DFT results

Crystal & Space group & System & Functional & Remark & Result & lab value \\
\hline
PbCdBr$_{2}$I$_{2}$ & C2/m, No. 12 & - & LDA & - & calculated band gap 2.20 eV & - \\
AuCd-type MoPt & - & uniaxial [001] strain of +1% & AM05 & - & average volume per atom 14.8 Å3/atom & - \\
Al5N2P3 & Imm2 & on the lattice of Al5N2As3 & r²SCAN & without LO-TO splitting & highest optical phonon frequency at Γ 663 cm^-1 & - \\
CdYZn$_{4}$ & P6/mmm, No. 191 & with the lattice vectors of MgYZn$_{4}$ & AM05 & - & calculated band gap 0.00 eV & - \\
Cs2HfBr6 & R-3m & - & GGA-PBEsol & - & lowest zone-centre optic mode frequency (negative when imaginary) 28.99 cm^-1; mean electronic dielectric constant ε$_{∞}$ 3.526; direction-averaged n(0) 1.878; n$_{e}$ − n$_{o}$ 0.000 & - \\
L10 VIr & P4/mmm, No. 123 & - & TPSS & - & average volume per atom 13.7 Å3/atom & volume 13.79 Å³/atom (diffraction) \\
Zr$_{6}$GaSi & Pm$\bar{3}$, No. 200 & - & GGA-PBEsol & doubtful & resistivity ρ at 300 K 89.5 μΩ-cm & - \\
MgTlAs & P4/nmm, No. 129 & - & GGA-PBEsol & doubtful: the gap is so narrow that the bands may be crossed or inverted & calculated band gap 0.10 eV & - \\
RuLaK₂O₆ & Fm-3m, cubic & - & GGA-PBEsol & - & formation energy from the elements -1.82 eV per atom & - \\
gold & Fm$\bar{3}$m, No. 225 & - & SCAN+rVV10 & - & DOS within ~0.4 eV of E$_{F}$ 0.310 states/eV per atom & - \\
wolframite-type nickel molybdate & P2/c, No. 13 & - & r²SCAN+rVV10 & not the ground state & calculated band gap 1.51 eV & band gap 1.7 eV (polycrystal, 295 K, optical reflectance edge) \\
Ag$_{2}$HgSiSe$_{3}$Te & Cm, No. 8 & (001)-plane biaxial strain: -0.75% & r²SCAN & - & lattice parameter a 8.469 Å; b-axis length 8.311 Å; c-axis length 7.392 Å; D$_{calc}$ 6.219 g cm⁻³; average distance from each atom to its closest neighbor 2.460 Å; smallest first-neighbour distance of selenium 2.282 Å & - \\
BeZnTe$_{2}$ & P$\bar{4}$m2, No. 115 & uniaxial [110] strain of +1.6% & HSE12s & - & calculated band gap 2.58 eV & - \\
LaPt$_{5}$ & P6/mmm, No. 191 & - & r²SCAN & - & DOS within ~0.2 eV of E$_{F}$ 0.606 states/eV per atom & - \\
Ba$_{4}$Ir$_{2}$Pt$_{2}$C$_{3}$N & Fmmm, No. 69 & - & r²SCAN & doubtful: two programs disagree under PBEsol & formation energy from the elements -0.38 eV per atom & - \\
Be2Cd2ZnHgS6 & Cm & +2.25% shear strain between [100] and [010] & GGA-PBEsol & doubtful & static ε$_{r}$ 10.9 & - \\
VNi & P2$_{1}$/m, No. 11 & uniaxial [010] strain of -1.6% & HSE & - & average volume per atom 11.4 Å3/atom & - \\
CdLa$_{3}$O & Pm$\bar{3}$m, No. 221 & uniaxial [110] strain of +2% & AM05 & doubtful & DOS within ~0.2 eV of E$_{F}$ 0.672 states/eV per atom & - \\
Ge5Si2C & Cmm2 & at 8 GPa & PET-OMat-S (machine-learned potential) & without LO-TO splitting & highest optical phonon frequency at Γ 641 cm^-1 & - \\
CaPb$_{2}$SnTe$_{4}$ & P2/m, No. 10 & - & r²SCAN & without LO-TO splitting & highest optical phonon frequency at Γ 167 cm^-1 & - \\
β-titanium tribromide & - & pressure: 3 GPa & r²SCAN+D3(BJ) & - & average volume per atom 24.7 Å3/atom & TiBr3 (R-3) at ambient pressure: volume 28.21 Å³/atom (diffraction) \\
TiTaSb & I4/mmm & - & HSE03 & - & C$_{33}$ 293.2 GPa; C$_{44}$ 35.77 GPa; Poisson's ratio (Voigt–Reuss–Hill average) 0.362 & - \\
Ba$_{2}$AuO$_{3}$ & Immm, No. 71 & - & LDA & without LO-TO splitting & highest optical phonon frequency at Γ 499 cm^-1 & - \\
SrCdSSe & R3m, No. 160 & - & r²SCAN & - & static ε$_{r}$ 18.1 & - \\